Simulation summary

NiSi2P3 in Imm2, uniaxial strain ε = -1.5% along [001] by r²SCAN → longest Si bond length in the first coordination shell 2.267 angstrom, avg. transverse strain εT 0.512 %
Zr4HfSiN2 in P-6m2 by r²SCAN+SOC → density of states within about 0.2 eV of the Fermi energy 0.564 states/eV per atom
tin selenide in Pm-3m by GGA-PBEsol → volume 23.3 Å3/atom; vs observed: SnSe (Fm-3m): volume = 27.27 Å³/atom (diffraction)
BePbPSb in Cc by HSE → elastic-constant Debye temperature TD 280.5 K
Mg4IrPtAl2 in P-6m2, ε_biax = -2% in the (0001) plane by GGA-PBEsol → volume 17.0 Å3/atom
BaMgBiF in P4/nmm by r²SCAN → volume 26.8 Å3/atom
TiSHCl in R3m by RPA@r²SCAN → E_form -1.18 eV atom⁻¹
Cu5AuAg2In6Sn2 in Fmm2, ε_biax = +1.2% in the (010) plane by PET-OMAD-S (machine-learned potential) → volume 18.8 Å3/atom
ordered LaFeSi0.5Ge1.5 in P1 by GGA-PBEsol → volume 18.4 Å3/atom
Fe8Ag in I4/mmm by GGA-PBEsol → volume 12.0 Å3/atom
Ruddlesden-Popper Ba2ZrO4, under +4.5% shear between [001] and [100] by HSE (remark: doubtful: two programs disagree under PBEsol) → d_min(Ba–first shell) 2.625 angstrom
Nb3ZnIn2 in P4/mmm by DFT-LDA → volume 17.2 Å3/atom
wurtzite MgSe in P63mc, -2.25% uniaxial strain along [1-100] by GW (G0W0 from PBE) → computed band gap 4.18 eV; vs observed: unstrained MgSe (zinc blende, F-43m): band gap = 4.05 eV (300 K)
SrCuCrS3 in P2_1/m, 90-degree spiral spin configuration by DFT-LDA → maximum spin magnetic moment on a single atom 2.751 Bohr magnetons, energy relative to the ferromagnetically initialized state 41.43 meV per Cr atom
Ta2Mo3 in I4/mmm by GGA-PBEsol → elastic stiffness constant C33 435.4 GPa, elastic stiffness constant C44 85.59 GPa, isotropic Poisson ratio (VRH) 0.317, longitudinal sound velocity vl (polycrystalline) 5.430 km/s, transverse sound velocity vt of the polycrystalline aggregate 2.810 km/s, elastic-constant Debye temperature TD 370.8 K
HfAlS2 in R-3m, on the lattice of HfInS2 by MACE-MPA-0 (machine-learned potential) → elastic stiffness constant C11 71.01 GPa, elastic stiffness constant C12 18.40 GPa, elastic stiffness constant C13 -19.73 GPa, elastic stiffness constant C33 -35.41 GPa